With HSEsol+SOC, we obtain for AuInNiSn (P3m1) (+1.5% biaxial strain in the (11-20) plane) a computed band gap of 0.00 eV.
With MACE-MPA-0 (machine-learned potential), we obtain for PdPt7Ge2 (Cm) a shear modulus (Hill average) of 54.86 GPa, a Young's modulus (Hill average) of 151.1 GPa, a highest zone-centre vibration of the computed cell of 246.5 cm⁻¹, an energy of mixing from Pd4Ge and Pt4Ge in the Cmmm structure of -6.593 meV/atom, a Poisson's ratio (Hill average) of 0.377 and a longitudinal speed of sound in a polycrystal of 4.128 km/s.
With SevenNet-0 (machine-learned potential), we obtain for BV (Pnma) (on the lattice of MnB) a lowest optical phonon at the zone centre (negative if imaginary) of 215.8 cm⁻¹.
Calculations on AuLaO$_2$S (P2$_1$) (-3.6% biaxial strain in the (001) plane) with GW (G0W0 from PBE) yield a computed smallest direct gap of 2.870 eV.
Calculations on AuV$_2$ (C2/m) (-2.4% uniaxial strain along [001]) with optB86b-vdW yield a density of states within about 0.2 eV of the Fermi level of 1.028 states/eV per atom.
Calculations on CsLi2TeCl (I4mm) with r²SCAN yield a computed smallest direct gap of 3.198 eV.
With GGA-PBEsol, we obtain for L21 AlCu$_2$Ti (+1.6% biaxial strain in the (001) plane) a volume of 13.4 Å³/atom. In the lab, unstrained AlCu2Ti (Fm-3m) shows a volume of 13.66 Å³/atom (diffraction).
With HSE, we obtain for AlIr$_2$YZr (I-4m2) a volume of 19.8 Å³/atom.
With r²SCAN, we obtain for Al$_3$C$_2$GaO$_2$ (Fmm2) (-0.8% uniaxial strain along [010]) a longest distance from Ga to its first shell of neighbours of 1.905 Å and a mean transverse strain of 0.233 %.
With PBEsol+U, we obtain for Cd$_3$STe$_3$Zn (Amm2) a volume of 29.9 Å³/atom.
Calculations on ordered ZrTe$_{0.25}$Se$_{0.75}$ (I4mm) with RPA@r2SCAN yield a formation energy of -1.24 eV/atom.
With rVV10, we obtain for C2H6Zn (P21/c) (at 1.5 GPa) a computed band gap of 4.03 eV.
With GGA-PBEsol, we obtain for InLaO$_3$ (P6$_3$/mmc) (-2.4% biaxial strain in the (0001) plane) (remark: without LO-TO splitting) a highest zone-center phonon of 608 cm-1.
With GGA-PBEsol, we obtain for CdCl$_4$K$_2$ (C2/m) a mean electronic relative permittivity of 2.956 and a long-wavelength refractive index (mean over directions) of 1.719.
Calculations on Zr3V3C5N (P4/mmm) with MACE-MPA-0 (machine-learned potential) yield an elastic constant C44 of 124.6 GPa, a Poisson's ratio (Hill average) of 0.240, a longitudinal speed of sound in a polycrystal of 8.350 km/s, a transverse speed of sound in a polycrystal of 4.885 km/s and an elastic Debye temperature of 722.1 K.
With rVV10, we obtain for Ga$_2$NiO$_4$ (P-3m1) a bulk modulus of 105 GPa.
With r2SCAN+D4, we obtain for 9R-BaO$_3$Si (-4.5% uniaxial strain along [1-100]) a computed band gap of 4.68 eV.
With HSE, we obtain for Mg$_2$Pb$_2$S$_5$Sn (R3m) (at 4 GPa) a volume of 21.3 Å³/atom.
With SevenNet-l3i5+D3(BJ) (machine-learned potential), we obtain for Ca$_2$LaO$_6$Ru (P-1) (remark: not the ground state; doubtful) a lowest optical phonon at the zone centre (negative if imaginary) of 87.99 cm⁻¹.
Calculations on ZrTeS4 (P2/m) with PET-MAD-S 1.6+D3(BJ) (machine-learned potential) yield a shear modulus (Hill average) of 20.85 GPa, a Young's modulus (Hill average) of 51.25 GPa and a Poisson's ratio (Hill average) of 0.229.
Calculations on TaNbCN (Pmma) with r2SCAN+rVV10 (remark: doubtful: it includes the strain energy of another functional's geometry) yield a formation energy of -1.01 eV/atom.
With BEEF-vdW, we obtain for D019 Co$_3$W (-1% uniaxial strain along [0001]) a volume of 11.6 Å³/atom. As measured, unstrained Co3W (P63/mmc) has a volume of 11.69 Å³/atom (diffraction).
Calculations on C$_3$Mo$_4$ (Cmmm) with PET-MAD-S 1.6 (machine-learned potential) yield a formation energy of -0.04 eV/atom.
Calculations on antiperovskite CCo$_3$Mg (Pm-3m) with r²SCAN (remark: doubtful: the cell isn't fully relaxed; without LO-TO splitting) yield a highest zone-center phonon of 638 cm-1.
Calculations on AgO$_3$Ta (R-3c) with HSE yield a computed band gap of 3.48 eV.
Calculations on MgMn$_4$Sn (F-43m) with LDA yield a formation energy of 0.16 eV/atom.
Calculations on Hg2Zn3S4Se (R3m) with GGA-PBEsol yield a volume of 22.2 Å³/atom.
Calculations on zinc-blende AlP (F-43m) (+2% uniaxial strain along [110]) with r²SCAN (remark: without LO-TO splitting) yield a highest zone-center phonon of 439 cm-1. Experiment gives unstrained AlP (zincblende, F-43m) a zone-centre TO phonon of 54.5 meV.
With GFN1-xTB (tight binding), we obtain for ordered Ge$_{0.3}$Si$_{0.7}$ (R3m) a volume of 22.6 Å³/atom.
Calculations on ordered Ca$_{0.2}$Sr$_{0.8}$ (R-3m) with GGA-PBEsol yield a computed band gap of 0.00 eV.
With PET-OMAD-S (machine-learned potential), we obtain for Nb2CrRu (Fm-3m) a volume of 14.9 Å³/atom.
Calculations on Mg2ZnS3 (P-3m1) with GGA-PBEsol yield a formation energy of -1.16 eV/atom.